First-principles data

* In2GaAl2P5 (I-4m2): GFN1-xTB (tight binding) V/N 23.4 Å3/atom
* Cr3In (Pm-3n): PBEsol theoretical band gap 0.00 eV
* C19Cr2Fe3O19Sb2 (No. 2), uniaxial strain ε = -1% along [010]: rVV10 (remark: doubtful: the cell isn't fully relaxed) V/N 15.6 Å3/atom; vs experiment: unstrained C19Cr2Fe3O19Sb2 (P-1): volume 16.67 Å³/atom (293 K, diffraction)
* C5H13Cl3N2Zn (No. 4), pressure: 2 GPa: DD-PBE0 theoretical band gap 8.66 eV
* CaPd4O8 (R-3m), +1.5% biaxial strain in the (0001) plane: r2SCAN (remark: doubtful: the average over energy may be far from the value at the Fermi level itself, and can even change the other way) N(E) within ~0.4 eV of EF 0.726 states/eV per atom
* MgSc2SiO6 (No. 148): SevenNet-0 (machine-learned potential) V/N 10.2 Å3/atom
* GdNiGa4Ge2 (No. 166): r2SCAN net magnetization 0.87 μ_B/atom
* Y5CSe4 (No. 87): HSE06 N(E) within ~0.2 eV of EF 0.390 states/eV per atom
* RuYF6 (R-3m): SevenNet-0 (machine-learned potential) (remark: without LO-TO splitting) ω_max(Γ) 544 1/cm
* KAgC2N2 (No. 166): HSE06 theoretical direct band gap 4.724 eV, median optical transition energy 10.07 eV
* B7N5P2 (No. 160), +0.75% (11-20) biaxial strain: r2SCAN N(E) within ~0.4 eV of EF 0.049 states/eV per atom, strain energy per atom 1.580 meV/atom, average of the two in-plane principal stresses (tension taken as positive) 5.104 GPa
* FeCoB2 (No. 11), P21/m-ordered, unlike-pair fraction 60%: PBEsol+DMFT largest paramagnetic-state d-shell local moment at long times 0.547 μ_B, largest unscreened (instantaneous) d-shell local moment 1.749 μ_B, quasi-particle mass in units of the bare band mass 1.817
* Rh2VAl (Fm-3m): vdW-DF-cx net magnetization 0.37 μ_B/atom
* CrMoB4 (No. 191): r2SCAN (remark: doubtful) V/N 8.3 Å3/atom
* Hf2InN (No. 166), +2% strain along [11-20], no Poisson relaxation: PET-OMat-S (machine-learned potential) strain energy per atom 4.862 meV/atom, uniaxial stress σ (positive in tension) 4.508 GPa
* Ba2SbAsO6 (No. 8): rSCAN theoretical direct band gap 1.299 eV
* CFN (No. 44), pressure: 2 GPa: r²SCAN+D3(BJ) lattice parameter c 5.171 angstrom, theoretical density 1.842 g/cm³, avg. NN distance rNN 1.185 angstrom, shortest N nearest-neighbour distance 1.154 angstrom, largest N–ligand distance in the first coordination shell 1.154 angstrom, relative volume change -15.19 %
* Sc2S (No. 186), pressure: 3 GPa: r2SCAN V/N 20.0 Å3/atom
* Sr2MgSn3 (No. 8): optB88-vdW N(E) within ~0.2 eV of EF 0.248 states/eV per atom
* Li2SnF6 (No. 150): HSE06 theoretical direct band gap 7.968 eV
* K5CuP2 (R-3m): HSE06 V/N 29.4 Å3/atom
* Pd6AuPt (No. 123): r2SCAN theoretical density 14.03 g/cm³, avg. NN distance rNN 2.766 angstrom, lattice constant a 3.947 angstrom, lattice parameter c 7.832 angstrom, average distance from the Pt site to its 12 nearest neighbors 2.769 angstrom
* TaZrW2C4 (P2/m): OFR2 (remark: doubtful: it includes the strain energy of another functional's geometry) formation energy per atom -0.40 eV atom⁻¹
* Ti5Co6Ni (Immm): OFR2 N(E) within ~0.4 eV of EF 0.787 states/eV per atom